{"formula": "Na4ZrCO6", "sg": "C2", "case": "(100) surface, 14.0 Å film", "xc": "PET-MAD-S 1.6+D3(BJ) (machine-learned potential)", "surface energy [J/m2]": 0.71}
{"formula": "MnSn2", "sg": "I4/mcm", "case": "(101) surface, 4.1 Å film", "xc": "r2SCAN", "work function [eV]": 4.24}
{"formula": "Si2CGe", "sg": "P3m1", "xc": "revPBE", "density of states within about 0.4 eV of the Fermi level [states/eV per atom]": 0.211}
{"formula": "Ge2BiSbTe5", "sg": "Cm", "case": "neutral Sb-on-Bi antisite, 36-atom cell", "xc": "PBEsol", "mean outward shift of the defect site's first shell of neighbours [Å]": -0.047, "largest shift of a host atom [Å]": 0.069}
{"formula": "SnSi₂CGe₂", "sg": "P3m1", "xc": "LAK", "remark": "doubtful: it includes the strain energy of another functional's geometry", "formation energy [eV/atom]": 0.48}
{"formula": "6R-CaSi₂", "case": "Sc_Ca defect, 12.5% Sc doping", "xc": "PBEsol", "lattice constant a [Å]": 3.850, "lattice constant c [Å]": 29.09, "mean distance from the doped site to its 7 nearest neighbours [Å]": 2.915, "change in volume per atom [%]": -2.740}
{"formula": "Mo3Te5Se", "case": "sheet", "xc": "HSE06@PBE", "computed band gap [eV]": 1.60}
{"formula": "La5Sn3", "sg": "P63/mcm", "case": "neutral La vacancy (15-fold site), 32-atom cell", "xc": "LDA", "density of states within about 0.4 eV of the Fermi level [states/eV per atom]": 1.021}
{"formula": "ordered GaTe₀.₅Se₀.₅", "sg": "P3m1", "case": "sheet, 3 ML", "xc": "PBE+D3(BJ)", "computed smallest direct gap [eV]": 0.664, "lab value": "GaTe0.5Se0.5 (alloy, monoclinic, C2/m): band gap 1.8 eV (nanostructure, photoluminescence)"}
{"formula": "MnHgSSe", "sg": "P3m1", "case": "(11-20) surface plane, 6.2 Å thin film", "xc": "PBEsol", "magnetic moment [μB/atom]": 1.25}
{"formula": "Ca₂Si", "sg": "Fm-3m", "case": "(111) surface plane, 12.4 Å thin film", "xc": "r2SCAN", "ionization potential [eV]": 2.90}
{"formula": "Fe", "sg": "Fm-3m", "case": "(110) surface, 9.6 Å film", "xc": "MEAM (force field)", "surface energy [J/m2]": 2.35, "lab value": "Fe (phase not stated): mean surface energy 1.95 J/m² (solid-vapor surface)"}